Computed values

compound  symmetry  system  theory  remark  result  measured
YGe(1 0 0) surface  Pnma  7.9 Å thick film  r²SCAN+rVV10  -  density of states within about 0.2 eV of the Fermi level 0.679 states/eV per atom  -
Pt2CuIn4(10-11) surface  R-3m  11.0 Å thick film  PET-OMAD-S (machine-learned potential)  -  surface energy 0.83 J/m²  -
In3AlP4  I-42m  neutral Al-site vacancy (VAl), 32 atoms per supercell  DD-r²SCANH  doubtful: the moment doesn't fit the electron count, so bands are partly filled on this k-mesh  calculated widest gap near the Fermi level 1.470 eV; calculated gap between filled and empty levels 0.000 eV; net spin moment of the cell 0.750 μB; largest spin moment on one atom 0.087 μB  In3AlP4 (alloy, P63mc): band gap 2.05 eV (nanostructure, 300 K, cathodoluminescence)
LiNi2P2  I4/mmm  Cd substituting for Li, 1 in 5  r²SCAN  -  density of states within about 0.4 eV of the Fermi level 0.478 states/eV per atom  -
aluminium  -  slab cut parallel to the (0001) plane, thickness ≈ 14 Å, Ti substituted for the outermost Al  LDA  -  density of states within about 0.2 eV of the Fermi level 1.122 states/eV per atom; spin polarisation near the Fermi level 4.25 %; largest spin moment on one atom 0.364 μB  -
In3GaSb4  Fmm2  -  HSE06  -  calculated band gap 0.36 eV  -
EuCrO3(0 0 1) surface  Pnma  8.0 Å thick film  r²SCAN  not the ground state; doubtful: a label or description may not fit the structure that was computed  work function 4.71 eV  -
Zr2TiMo3N6  P312  neutral Zr vacancy (site 2 of 2), 36-atom cell, from the pure elements  OFR2  doubtful: it includes the strain energy of another functional's geometry  formation energy 3.05 eV  -
Ti10VSb5  C2  neutral Sb-site vacancy (v_Sb) (next to 10 Ti), 32 atoms per supercell  HSE06  -  density of states within about 0.4 eV of the Fermi level 0.632 states/eV per atom  -
Sc2FeSiGe  C2/m  -  SevenNet-0 (machine-learned potential)  -  shear modulus (Hill average) 35.35 GPa; Young's modulus (Hill average) 95.40 GPa; Poisson's ratio (Hill average) 0.349; longitudinal speed of sound in a polycrystal 5.582 km/s; transverse speed of sound in a polycrystal 2.687 km/s; elastic Debye temperature 351.7 K  -
La8Ag6CuAu  I4/mmm  -  PET-OMat-S (machine-learned potential)  -  volume 27.6 Å³ per atom  -
MgInAlTe4  I-4  substitutional Hf on the In site (HfIn), substituted fraction x = 1/5  r²SCAN  -  net spin moment of the cell 0.996 μB; largest spin moment on one atom 0.578 μB  -
Sr2Mn4Si3Ge  Amm2  -  r²SCAN  -  mean distance from Si to its 4 nearest neighbours 2.546 Å  -
Cu2GeS3  Cmc21  (010) surface, 9.6 Å film  HISS  -  calculated band gap 2.24 eV  bulk Cu2GeS3 (Cc): band gap 1.65 eV (powder, 295 K, quantum-efficiency edge)
RuRhCoNi2  Cm  -  PBEsol  -  formation energy 0.08 eV per atom  -
Ti9VSi6  P312  -  r²SCAN  -  density of states within about 0.4 eV of the Fermi level 0.625 states/eV per atom  -